{"compound": "Ga3AlPAs3", "space_group": "Amm2", "system": "+1.5% biaxial strain in the (001) plane", "method": "WC", "calculated band gap E_g [eV]": 0.59}
{"compound": "Al2STe2", "space_group": "Imm2", "method": "HSE", "calculated band gap E_g [eV]": 3.28}
{"compound": "Na2PbSnCl6", "space_group": "R3", "method": "r²SCANh", "calculated band gap E_g [eV]": 4.29}
{"compound": "CuSn2", "space_group": "Fm-3m", "method": "HSE", "calculated band gap E_g [eV]": 0.00}
{"compound": "Cu3RhAl4", "space_group": "Im-3m", "method": "r²SCAN+rVV10", "calculated band gap E_g [eV]": 0.00}
{"compound": "CuCdAlS3", "space_group": "Cm", "system": "under biaxial strain of +2% in the (001) plane, other dimensions fixed", "method": "DSH", "calculated band gap E_g [eV]": 2.54}
{"compound": "K3VO4", "space_group": "I-42m", "system": "(001) plane strained biaxially by -1%", "method": "GGA-PBEsol", "calculated band gap E_g [eV]": 3.76}
{"compound": "Cd4Pb2Se5Te", "space_group": "P3m1", "system": "at 0.5 GPa", "method": "DFT-LDA", "remark": "doubtful: the gap is so narrow that the bands may be crossed or inverted", "calculated band gap E_g [eV]": 0.06}
{"compound": "VIr2Zn", "space_group": "P4/mmm", "system": "at 4 GPa", "method": "HSE", "calculated band gap E_g [eV]": 0.00}
{"compound": "MnCN2", "space_group": "P-6m2", "method": "DFT-LDA", "calculated band gap E_g [eV]": 0.36, "measured": "MnCN2 (R-3m): band gap 3.4 eV (powder, 295 K, N K-edge X-ray emission and absorption)"}
{"compound": "LiHgBr3", "space_group": "C2/m", "method": "sX-LDA", "calculated band gap E_g [eV]": 2.72}
{"compound": "Pd2NiSn", "space_group": "Fm-3m", "method": "HSE", "calculated band gap E_g [eV]": 0.00}
{"compound": "AuCOBr", "space_group": "Pmn21", "system": "using the CuCOBr cell parameters", "method": "HSE06+D3", "calculated band gap E_g [eV]": 3.52}
{"compound": "Rb2HfIBr5", "space_group": "I4mm", "method": "vdW-DF3-opt1", "calculated band gap E_g [eV]": 2.56}
{"compound": "C3ClN", "space_group": "P21/m", "method": "HSE06+D3", "calculated band gap E_g [eV]": 5.15}
{"compound": "MgZn2Se2Te", "space_group": "Imm2", "method": "GGA-PBEsol", "calculated band gap E_g [eV]": 1.12}
{"compound": "LiBa2CuSb2", "space_group": "P-6m2", "method": "HSE12s", "calculated band gap E_g [eV]": 0.79}
{"compound": "beta-ZnMoO4", "system": "(100) plane strained biaxially by -1.5%", "method": "HSE", "calculated band gap E_g [eV]": 3.75, "measured": "ZnMoO4 (P2/c): optical gap 3.17 eV (at an unstated temperature, by optical absorption, on a powder of microcrystals)"}
{"compound": "Mn2AlGe", "space_group": "I4mm", "system": "using the Mn2GaGe cell parameters", "method": "HSE", "remark": "doubtful: it relaxed to a cell whose proportions differ from the given one's by over 8%", "calculated band gap E_g [eV]": 0.00}
{"compound": "RbScTe2", "space_group": "R-3m", "method": "HSE", "calculated band gap E_g [eV]": 1.66}
{"compound": "Mg4ZnS5", "space_group": "R3m", "method": "optB88-vdW", "calculated band gap E_g [eV]": 2.70}
{"compound": "AlAs", "method": "DFT-LDA", "calculated band gap E_g [eV]": 1.40, "measured": "band gap 2.16 eV (cubic, indirect)"}
{"compound": "Mo3SnS7Se", "space_group": "P3m1", "method": "HSE12s", "calculated band gap E_g [eV]": 0.35}
{"compound": "CdAs2", "space_group": "I4122", "system": "(110) plane strained biaxially by -4.5%", "method": "DD-r²SCANH", "calculated band gap E_g [eV]": 1.09, "measured": "unstrained CdAs2 (I4122): band gap 1.0 eV (approximate value, crystalline)"}
{"compound": "CsCd4As3", "space_group": "P4/mmm", "method": "GW (G0W0 from r²SCAN)", "calculated band gap E_g [eV]": 0.68}
{"compound": "Sr2PdPtPb6", "space_group": "Amm2", "method": "HSE", "calculated band gap E_g [eV]": 0.00}
{"compound": "SrCa2Te3", "space_group": "Immm", "method": "GW (G0W0 from PBE)", "calculated band gap E_g [eV]": 2.81}
{"compound": "BaCuO2", "space_group": "Cmmm", "method": "MS-B86bl", "calculated band gap E_g [eV]": 0.00}
{"compound": "Ti2IrSi3", "space_group": "P4/mmm", "method": "TM", "calculated band gap E_g [eV]": 0.00}
{"compound": "KAsO3", "space_group": "R-3", "method": "DD-RSH-CAM", "calculated band gap E_g [eV]": 7.07}
{"compound": "ZrAuZn2", "space_group": "Fm-3m", "method": "HSE", "calculated band gap E_g [eV]": 0.00}
{"compound": "AgNCO", "space_group": "P21/m", "method": "HISS", "calculated band gap E_g [eV]": 5.16}